Simulation summary

Formula; Space group; System; Method; Remark; Result; observed
tetragonal Lu₃ScV₄Ge₄; P4mm; double counting: fixed, bands: r2scan, kelvin: 600; r2SCAN+DMFT at 600 K with a fixed double counting, paramagnetic; -; "paramagnet's gap by DMFT 0.0 eV; mass enhancement by DMFT 1.40; electronic heat capacity coefficient γ by DMFT, per formula unit 50.9 mJ/(mol K²); paramagnet's largest lasting local moment along one axis by DMFT 0.70 μB; largest instantaneous local moment along one axis by DMFT 2.00 μB"; -
tetragonal Cu₃AsO₄; I4̄2m; treated as non-magnetic; r2SCAN+rVV10; -; energy of formation -0.8 eV/atom; -
rhombohedral BeGaSiP₃; R3m; -; r2SCAN+rVV10; -; "density 3.09 g/cm³; energy above competing phases 134 meV/atom; cohesive energy 4.07 eV/atom; states at Fermi level 0.03 per eV per atom"; -
tetragonal La₂Fe₃Ga₁₄; I4mm; -; r2SCAN meta-GGA; -; energy of formation -0.3 eV/atom; -
trigonal AlSiSe₃; P3̄1m; -; r2SCAN+rVV10; -; "shear modulus 21 GPa; Young's modulus 54 GPa"; -
orthorhombic Ta₃B; Pmc2₁; -; r2SCAN meta-GGA; -; "density 15.69 g/cm³; energy above competing phases 33 meV/atom; cohesive energy 7.95 eV/atom; states at Fermi level 0.64 per eV per atom"; -
MnCo2CuInSi; R3m; -; r2SCAN meta-GGA; the magnetic order is undecided; net moment 0.0 μB/atom; -
BiNbO4; P3; -; r2SCAN meta-GGA; -; volume 21 Å³/atom; BiNbO4 (P-1): volume 13.55 Å³/atom (diffraction)
orthorhombic Ca₇La₂TbYO₉; Cmmm; -; r2SCAN0; 4f levels left out; theoretical band gap 0.0 eV; -
monoclinic CsSrFe₃O₆; P2₁; -; r2SCAN+U; -; "gain of the lowest order found, collinear or not, over the try's own 20.8 meV per magnetic atom; gain of a non-collinear order with the crystal held 18.2 meV per magnetic atom; angle between the nearest spins that lie on no one line 137 °; gain of a non-collinear order over the lowest collinear one 20.8 meV per magnetic atom; gain of a non-coplanar order over the lowest flat or collinear one 0.0 meV per magnetic atom; lead of the lowest order, collinear or not, over parallel spins 290 meV per magnetic atom"; -
monoclinic Ge₂TeS₆; C2/c; -; r2SCAN+rVV10; -; net moment 0.0 μB/atom; -
rhombohedral Zn₂InN; R3̄m; -; r2SCAN meta-GGA; -; energy of formation 0.2 eV/atom; -
rhombohedral NbCrC₂; R3̄m; -; r2SCAN meta-GGA; -; bulk modulus 264 GPa; -
trigonal SnBi; P3̄m1; -; r2SCAN+rVV10; -; net moment 0.0 μB/atom; -
rhombohedral FeSi₄; R3̄m; -; the learned potential PET-OMATPES, at its own relaxed structure and not DFT's; -; "volume in a learned potential, at its own relaxed structure 14.35 Å³ per atom; formation energy in a learned potential, at its own relaxed structures 0.056 eV per atom; energy above rivals in a learned potential, at its own relaxed structures 213 meV per atom"; -
orthorhombic BiAlO₃; Pna2₁; -; G0W0 with spin-orbit coupling; -; theoretical band gap 4.8 eV; -